Computed values

crystal	space group	system	expt.	theory	result
MoKOCl5	C2/m	-	-	DFT-HSE06	computed band-gap energy 1.55 eV
1T'''-MoS2	-	-	-	DD-RSH-CAM with spin-orbit coupling	computed DD-RSH-CAM minimum direct gap minus fundamental gap 0.03 eV
Al2ZnSiN4	I-42m	temperature: 300	-	DFT-HSE06	lattice thermal conductivity along the most conductive direction at room temperature from the Boltzmann transport equation with HSE06 72.08 W/(m K); mean phonon thermal conductivity κ_ph at room temperature for isotopically pure material (Boltzmann transport, HSE06) 74.82 W/(m K); Γ_4ph/Γ_total of heat-carrying modes (300 K, BTE, HSE06) 2.3 %; phonon MFP at 50% of cumulative κ_L at room temperature from the HSE06 Boltzmann transport equation 303.5 nm; HSE06 lattice thermal conductivity in the a direction at room temperature from the phonon BTE 70.41 W/(m K); κ_L along b at room temperature (BTE, HSE06) 70.41 W/(m K)
ordered Mg0.375Cd0.625Se2	P1	temperature: 300	-	r2SCAN+rVV10	lattice thermal conductivity along the c axis at room temperature (BTE, r2SCAN) 1.53 W/(m K)
SnHg2Ag3CsAs4Te2Se10	P1	-	-	r2SCAN+rVV10	average volume per atom 29.1 Å3/atom
BeMo	Pmma	-	-	a learned potential, harmonic, on a structure that the potential relaxed and DFT didn't	lowest Γ-point optical phonon frequency from a machine-learned potential (negative if imaginary) -76 cm^-1; highest Γ-point phonon frequency without LO-TO splitting (machine-learning potential) 515 cm^-1; lowest phonon frequency at cell-doubling wavevectors from a machine-learning potential (negative if imaginary) -112 cm^-1; most negative phonon frequency (MLIP, 0 if no imaginary modes) -112 cm^-1; highest phonon wavenumber calculated with a machine-learning force field 526 cm^-1
PtFe3	Immm	-	Fe0.75Pt0.25 (Pm-3m): saturation moment per atom 2.15 μB	DFT-r2SCAN	magnetic moment per atom 2.30 μB/atom
Cr2U2C3	C2/m	wavelength: 633, thickness: 10	-	PBEsol, from the optical spectrum	intraband plasma energy ħω_p 2.25 eV